Simulation summary

formula & symmetry & system & experiment & theory & remark & highest phonon wavenumber at q = 0 (without LO–TO splitting) [1/cm] \\
\hline
orthorhombic ReW$_{3}$ & Immm, #71 & +3% uniaxial strain along [001] & - & DFT (r2SCAN) & without LO-TO splitting & 191 \\
Zn3InAlO6 & R3m & +2% uniaxial strain along [0001], other dimensions held & - & PET-MAD-S 1.6 (machine-learned potential) & without LO-TO splitting & 685 \\
monoclinic thorium titanate & C2/m, #12 & +3% uniaxial strain along [001], other dimensions held & unstrained ThTi2O6 (brannerite (monoclinic), C2/m): highest zone-centre phonon 765 cm⁻¹ (ceramic, Raman spectroscopy) & DFT (PBEsol) & without LO-TO splitting & 718 \\
rhombohedral ordered Sn$_{0.5}$Ge$_{0.5}$Te & R-3m, #166 & +3.6% biaxial strain in the (0001) plane, other dimensions held & - & DFT (PBEsol) & without LO-TO splitting & 126 \\
trigonal Al$_{2}$Cu & P-3m1, #164 & +1.5% uniaxial strain along [1-100] & - & PET-MAD-S 1.6 (machine-learned potential) & without LO-TO splitting & 350 \\
L12 AuPd$_{3}$ & Pm-3m, #221 & - & - & DFT (r2SCAN) & without LO-TO splitting & 199 \\
L12 AgCu$_{3}$ & - & +1% biaxial strain in the (001) plane & - & DFT (r2SCAN) & without LO-TO splitting & 226 \\
cubic ordered Sn$_{0.75}$Si$_{0.25}$C & P-43m, #215 & - & - & DFT (PBEsol) & without LO-TO splitting & 691 \\
In2PAs & P-4m2 & +2.25% shear strain between [001] and [100] & - & DFT (PBEsol) & without LO-TO splitting & 297 \\
tetragonal GeS$_{4}$Sb$_{2}$ & I-4m2, #119 & - & - & RPBE & without LO-TO splitting & 215 \\
trigonal Al$_{2}$GaIn$_{3}$P$_{6}$ & P3m1, #156 & - & - & PET-OMat-S+D3(BJ) (machine-learned potential) & without LO-TO splitting & 451 \\
Mg3Zn2O5 & R-3m & - & - & rigid-ion Morse (force field) & without LO-TO splitting & 713 \\
CuPt-ordered GaAlAs2 & R3m & - & - & CHGNet 0.3.0 (machine-learned potential) & without LO-TO splitting & 227 \\
trigonal AuNiSbSn & P3m1, #156 & - & - & PET-OMat-S (machine-learned potential) & without LO-TO splitting & 210 \\
orthorhombic ordered Si$_{0.5}$Sn$_{0.5}$ & Fmmm, #69 & - & - & DFT (PBEsol) & without LO-TO splitting & 417 \\
CuAu-ordered In$_{0.5}$Ga$_{0.5}$Sb & - & - & - & DFT (PBE) & without LO-TO splitting & 188 \\
cubic perovskite LAO & - & -3% uniaxial strain along [111] & - & SevenNet-l3i5 (machine-learned potential) & without LO-TO splitting & 659 \\
rhombohedral ordered MgSn$_{0.5}$Ge$_{0.5}$O$_{3}$ & R3, #146 & - & - & DFT (PBEsol) & without LO-TO splitting & 693 \\
3R-tungsten disulphide & R3m, #160 & -1.5% biaxial strain in the (0001) plane & unstrained WS2 (P63/mmc): highest zone-centre phonon 438.3 cm⁻¹ (powder, 300 K, infrared reflectance) & PBE+D3(BJ) & without LO-TO splitting & 438 \\
wurtzite indium(III) antimonide & P6$_{3}$mc, #186 & - & InSb (F-43m): highest zone-centre phonon 179.5 cm⁻¹ (300 K, THz-TDS and far-FTIR reflectivity) & DFT (PBE) & without LO-TO splitting & 166 \\
tetragonal Co$_{3}$Cu & P4/mmm, #123 & - & - & DFT (PBEsol) & without LO-TO splitting & 269 \\
1T-platinum diselenide & P-3m1, #164 & -4.5% biaxial strain in the (0001) plane & - & PBE+D3(BJ) & without LO-TO splitting & 227 \\
cubic AgMgZn$_{2}$ & Fm-3m, #225 & - & - & PET-OMat-S (machine-learned potential) & without LO-TO splitting & 226 \\
rhombohedral ordered Mg$_{0.5}$Zn$_{0.5}$O & R-3m, #166 & - & - & DFT (PBE) & without LO-TO splitting & 522 \\
orthorhombic ordered AlP$_{0.4}$As$_{0.4}$Sb$_{0.2}$ & Imm2, #44 & - & - & PET-MAD-S 1.6 (machine-learned potential) & without LO-TO splitting & 437 \\
tetragonal KLaO$_{6}$Zr$_{2}$ & P4/mmm, #123 & - & - & DFT (PBE) & without LO-TO splitting & 730 \\
alpha-molybdenum ditelluride & - & +2% biaxial strain in the (0001) plane & unstrained MoTe2 (P63/mmc): highest zone-centre phonon 290 cm⁻¹ (micro-Raman) & r2SCAN+rVV10 & without LO-TO splitting & 289 \\
CuAu-ordered copper indium diselenide & - & - & CuInSe2 (I-42d): highest zone-centre phonon 212 cm⁻¹ (unpolarised far-infrared reflectivity) & DFT (PBE) & without LO-TO splitting & 197 \\
rhombohedral ordered Rb$_{0.5}$Li$_{0.5}$BiO$_{3}$ & R32, #155 & - & - & SevenNet-0+D3(BJ) (machine-learned potential) & without LO-TO splitting & 613 \\
hexagonal silicon dioxide & P6$_{4}$22, #181 & - & SiO2 (rutile (stishovite), P42/mnm): highest zone-centre phonon 967 cm⁻¹ (Raman scattering) & non-SCC DFTB (tight binding) & without LO-TO splitting & 1211 \\
cubic cesium chloroplatinate & Fm-3m, #225 & +1.5% uniaxial strain along [001], other dimensions held & unstrained Cs2PtCl6 (Fm-3m): highest zone-centre phonon 335 cm⁻¹ (powder, Raman) & DFT (PBE) & without LO-TO splitting & 316 \\
cubic perovskite BTO & - & +1% uniaxial strain along [110] & unstrained BaTiO3 (P4mm): highest zone-centre phonon 519 cm⁻¹ (polycrystal, Raman) & PET-MAD-S 1.6 (machine-learned potential) & without LO-TO splitting & 459 \\